Simulation summary

At the PBEsol+DMFT at 600 K with a fixed double counting level, cubic cobalt diselenide shows a smaller of the magnetic-ion shares of the valence and conduction band edge states in DMFT, taken as 0 when no gap exists or a wide band sets it of 0.0 % and a DMFT average long-lived local moment per Co atom of 0.7 μB.

At the r2SCAN+rVV10 level, Au3Cs3As2 [R-3m] shows an E_form of -0.6 eV per atom.

At the r2SCANh level, Ti2HfO6 [C2/m] shows a volume of 11 Å³/atom.

At the r²SCAN level, Lu2BeO4 [P21/m] shows a volume of 12 Å³/atom.

At the r²SCAN level, HgLi2Na2As2 [P6_3/mmc] (no spin) shows a theoretical electronic band gap of 0.9 eV.

According to r2SCAN+U, Ti2ThBaO6 [P-1] has a magnetic moment of 0.0 Bohr magnetons per atom.

According to r²SCAN, GdB2 [P6/mmm] has an incompressibility of 150 GPa.

At the r²SCAN level, H-lanthanum borate shows a volume of 13 Å³/atom. In experiments on it, the volume is 12.86 Å³/atom (diffraction).

According to GGA-PBE, T′-neodymium cuprate [I4/mmm] (remark: 4f moments left out) has a magnetic moment of 0.0 Bohr magnetons per atom.

At the r²SCAN level, PtGdGeH [P-6m2] shows a G of 65 GPa and an elastic modulus of 167 GPa.

According to r²SCAN, Ni2MgH4 [I4/mmm] has a magnetic moment of 0.0 Bohr magnetons per atom.

At the r²SCAN level, Zn3Ga2Te2O12 [C2] shows an E_form of -1.5 eV per atom.

At the r²SCAN level, W2Ni3B [P63/mmc] shows a magnetic moment of 0.2 Bohr magnetons per atom.

According to r²SCAN, CrPdRbF6 [F-43m] has an E_form of -2.5 eV per atom.

According to r²SCAN, PbF4 (lead tetrafluoride) [P6_2] has a volume of 13 Å³/atom. As measured, PbF4 (I4/mmm) has a volume of 14.48 Å³/atom (diffraction).

At the r2SCAN+rVV10 level, WTa3Te2 [P4mm] shows a density ρ of 12.88 g cm⁻³, an energy above the convex hull of competing phases of 97 meV per atom, an atomization energy per atom of 6.58 eV per atom and a density of states at the Fermi energy of 0.80 per eV per atom.

At the r2SCAN+U level, Fe3VO6 [C2/m] shows a theoretical direct band gap of 0.96 eV.

At the r²SCAN level, Bi2ScLi3 [P-3m1] shows a density ρ of 6.35 g cm⁻³, an energy above the convex hull of competing phases of 9 meV per atom, an atomization energy per atom of 2.91 eV per atom and a density of states at the Fermi energy of 0.08 per eV per atom.

According to r²SCAN, Fe2Ca3O5Cl2 [Fmm2] has a volume of 14 Å³/atom.

At the DFT-LDA level, Au3Y3Sb4 [I-43d] (compare: elements) shows a DFT-LDA atomic volume of 22.93 Å³/atom and an energy of formation ΔEf (DFT-LDA) of -0.912 eV per atom. When it is measured, the volume is 23.66 Å³/atom (diffraction).

According to r2SCANh, Li3B13N14 [Pm] has a volume of 9 Å³/atom.

At the r2SCAN+U level, Rb3Co3F14 [P-1] (remark: the magnetic order is undecided) shows a magnetic moment of 0.3 Bohr magnetons per atom.

According to HSE06+D3, LaBiO2Se [I4mm] has an E_form of -2.2 eV per atom.

According to r2SCAN+U, NaMnF3 (sodium manganese trifluoride) [Fddd] has a maximum local magnetic moment of 4.27 μB, a magnetisation μ0M of 0.79 T and an energy change from FM to the most stable non-FM ordering of 2 meV per magnetic atom.

At the HSE level, U3BaCs4O12 [I-4m2] shows a theoretical direct band gap of 3.74 eV.

According to GGA-PBE, V2NdBaO6 [P4/mmm] has an incompressibility of 176 GPa.

According to r²SCAN, Nb2AcYO8 [I-4] has a volume of 14 Å³/atom.

At the r²SCAN level, Li2NaP [Fm-3m] shows a magnetic moment of 0.0 Bohr magnetons per atom.

At the r2SCAN+U level, FeLiRb2F6 [Fm-3m] shows a density ρ of 4.19 g cm⁻³ and an energy above the convex hull of competing phases of -8 meV per atom.

According to HSEsol, NaSnN [P63mc] has a theoretical electronic band gap of 1.7 eV.

According to r²SCAN, Co2SrGe2 [I4/mmm] has a maximum local magnetic moment of 1.33 μB, a magnetisation μ0M of 0.00 T, an absolute value of the spin polarization at EF of 0.0 % and an energy change from FM to the most stable non-FM ordering of -31 meV per magnetic atom.

At the GGA-PBE level, Ga2Au2U [I4/mmm] shows a magnetic moment of 0.0 Bohr magnetons per atom.